First-principles data

KMgAs (P4/nmm)
functional: LAK
calculated minimum vertical band gap: 2.060 eV

PbSnTi2O6 (P4/mmm)
functional: HSE06 hybrid DFT
calculated minimum vertical band gap: 2.075 eV

LiNbO3 (Pna2_1), under biaxial strain of +1.2% in the (001) plane
functional: HSE06@PBE
calculated minimum vertical band gap: 5.053 eV
measured: unstrained LiNbO3 (R3c): smallest direct gap 4.0 eV (single crystal, 298 K, direct transition)

InGaSe2 (I222), under biaxial strain of +3.6% in the (001) plane
functional: HSE06 hybrid DFT
calculated minimum vertical band gap: 0.692 eV

HfSnO4 (Cmmm), biaxially strained by +3% in the (001) plane, cell otherwise fixed
functional: HSE06@PBE
calculated minimum vertical band gap: 3.713 eV

zinc-blende ZnS (F-43m)
functional: HSE06@PBE
calculated minimum vertical band gap: 3.393 eV
measured: band gap 3.8 eV (cubic, single crystal)

β-Si3N4
functional: HSE06@PBE
calculated minimum vertical band gap: 6.034 eV
measured: Si3N4 (c (cubic), Fd-3m): band gap 4.8 eV

α-cristobalite SiO2 (P4_32_12)
functional: DFT (PBEsol)
calculated minimum vertical band gap: 5.515 eV
measured: SiO2 (P42/mnm): optical gap 8.75 eV (single crystal, 290 K, optical absorption threshold)

InGa2AlO6 (Cm)
functional: rSCAN
calculated minimum vertical band gap: 3.097 eV

AlBN2 (P-6m2)
functional: GW (G0W0 from PBE)
calculated minimum vertical band gap: 3.751 eV

MgHf2O5 (Cmcm), -2.4% uniaxial strain along [010], other dimensions held
functional: PBE0@PBE
calculated minimum vertical band gap: 7.520 eV

Mg2Pb2SeTe3 (Fmm2), on the lattice of Mg2Cd2SeTe3
functional: DFT (PBE)
remark: doubtful: the gap is so narrow that the bands may be crossed or inverted
calculated minimum vertical band gap: 0.680 eV